Task: estimate the r2SCAN+rVV10 result for CrBi2S4 (C2/m, #12).
Answer: theoretical density 6.22 g cm⁻³, energy relative to competing phases 88 meV atom⁻¹, E_coh per atom 3.59 eV per atom and DOS at EF 0.08 per eV per atom

Task: estimate the DFT-r2SCAN result for Hf2CdSrO6 (Pmc21, #26).
Answer: rigidity modulus 84 GPa and Young's modulus of elasticity 217 GPa

Task: estimate the DFT-r2SCAN result for TiLi6Si (Pmmn, #59).
Answer: E_form -0.18 eV per atom

Task: estimate the r2SCAN+U result for V2AlO4 (I41/amd, #141).
Answer: theoretical density 4.53 g cm⁻³ and energy relative to competing phases -47 meV atom⁻¹

Q: What does r2SCAN+rVV10 give for the (11-26) surface of Tb2OI2 (R-3m)?
A: The WF is 3.26 eV.

Q: What does optB86b-vdW give for Bi8Te3 (R-3m, #166)?
A: The theoretical density is 8.86 g cm⁻³, the energy relative to competing phases is 10 meV atom⁻¹ and the DOS at EF is 0.07 per eV per atom.

Q: What does r2SCAN+U give for Rh3FeCu2O7 (R3m, #160)?
A: The stabilization energy of the most stable spin configuration found, collinear or not, relative to the trial's own configuration is 24.0 meV per magnetic atom, the noncollinear stabilization energy with the crystal structure held fixed is 24.5 meV per magnetic atom, the angle between moments on the nearest non-collinearly aligned neighbours is 120 °, the stabilisation energy of non-collinear magnetic order with respect to the lowest-energy collinear order is 20.9 meV per magnetic atom, the noncoplanar energy gain ΔE vs. the lowest collinear or coplanar spin arrangement is 0.0 meV per magnetic atom and the net magnetization μ₀M with unconstrained spin directions is 0.00 T.

Task: estimate the DFT-r2SCAN result for AlNiLa3S7 (P63, #173).
Answer: theoretical density 4.43 g cm⁻³, energy relative to competing phases -16 meV atom⁻¹ and E_coh per atom 5.35 eV per atom

Q: What does r2SCAN+rVV10 give for KNaNb2O4 (P-3m1)?
A: The magnetic moment is 0.00 μB/atom.

Q: What does r2SCAN+rVV10 give for Y2VTe5 (Pbcm)?
A: The largest local moment is 2.33 μB, the net magnetization is 0.00 T, the magnitude of the spin polarization at the Fermi level is 0.00 % and the E(lowest non-FM order) − E(FM) is -28 meV per magnetic atom.

Q: What does DFT-HSE06 give for TiTa2O8 (F222, #22)?
A: The computed minimum direct band gap is 3.27 eV.

Task: estimate the DFT-PBEsol result for Tc5Ba6O18 (R-3m, #166).
Answer: B0 141 GPa

Task: estimate the r2SCAN+U result for Rh3CoO6 (Pna21, #33).
Answer: magnetic moment 0.00 μB/atom

Q: What does DFT-r2SCAN give for MgZn3S4 (R-3)?
A: The E_form is -1.00 eV per atom.

Task: estimate the r2SCAN+rVV10 result for ScGaSb2 (Pmn21).
Answer: magnetic moment 0.00 μB/atom

Task: estimate the DFT-r2SCAN result for Sc8O7 (P2/c).
Answer: E_form -2.92 eV per atom

Task: estimate the r2SCAN+rVV10 result for tricopper phosphide (I-4, #82).
Answer: theoretical density 7.46 g cm⁻³, E_coh per atom 4.03 eV per atom and DOS at EF 0.27 per eV per atom
Measurements on Cu3P (Cu3As type, hexagonal) find a density of 7.15 g/cm³.

Q: What does the learned potential PET-MAD, at its own relaxed structure and not DFT's give for luberoite (Pt5Se4)?
A: The MLIP-relaxed volume is 19.49 Å³ per atom, the MLIP formation energy (MLIP-relaxed structures) is -0.105 eV per atom and the MLIP energy above competing phases (MLIP-relaxed structures) is 268 meV atom⁻¹.
Measurements on it find a volume of 18.35 Å³/atom (diffraction) and a formation enthalpy of -241.67 kJ/mol.

Task: estimate the r2SCAN+rVV10 result for Sn2SbO6 (P-1, #2).
Answer: volume per atom 12.4 Å³ per atom

Q: What does DFT-r2SCAN give for BaY2Te4 (Pnma) (gap: HSE06, wavelength: 589, thickness: 500)?
A: The computed EP at the smallest direct gap is 0.00 eV.

Q: What does DFT-r2SCAN give for NiCo3Y2 (R-3m, #166)?
A: The E_form is -0.18 eV per atom.

Task: estimate the DFT-r2SCAN result for GaCu3Mn3Ge (Amm2, #38).
Answer: B0 103 GPa

Q: What does DFT-r2SCAN give for Sn4PdRu7Fe4 (P-43m, #215)?
A: The theoretical density is 10.52 g cm⁻³, the energy relative to competing phases is -2 meV atom⁻¹, the E_coh per atom is 5.14 eV per atom and the DOS at EF is 0.21 per eV per atom.

Q: What does r2SCAN+rVV10 give for titanium oxynitrate (P21/c, #14)?
A: The E_form is -1.16 eV per atom.

Task: estimate the DFT-r2SCAN result for CoPdSb (P4/nmm).
Answer: E_form -0.10 eV per atom

Q: What does DFT-r2SCAN give for MoAuN (C2/m, #12)?
A: The theoretical density is 12.99 g cm⁻³, the energy relative to competing phases is 65 meV atom⁻¹, the E_coh per atom is 4.91 eV per atom and the DOS at EF is 0.41 per eV per atom.

Q: What does r2SCAN+rVV10 give for RuCrO5 (Imm2, #44)?
A: The theoretical density is 5.01 g cm⁻³, the energy relative to competing phases is 166 meV atom⁻¹, the E_coh per atom is 4.87 eV per atom and the DOS at EF is 0.15 per eV per atom.

Q: What does DFT-r2SCAN give for Al2V2O7 (P-1) (no spin)?
A: The computed minimum direct band gap is 0.32 eV.

Q: What does r2SCAN+U+rVV10 give for NbCrO5 (C2, #5)?
A: The volume per atom is 12.2 Å³ per atom.

Task: estimate the DFT-r2SCAN result for Hf3Te (C2/m, #12) (nonmagnetic calculation).
Answer: theoretical density 10.09 g cm⁻³, E_coh per atom 5.60 eV per atom and DOS at EF 0.861 per eV per atom

Task: estimate the r2SCAN+rVV10 result for Mn11As4Te5 (001) (Cmme, #67).
Answer: surface formation energy 0.43 J/m²

Q: What does DFT-r2SCAN give for BeMn5B2 (001) (I4/mcm, #140)?
A: The WF is 4.80 eV.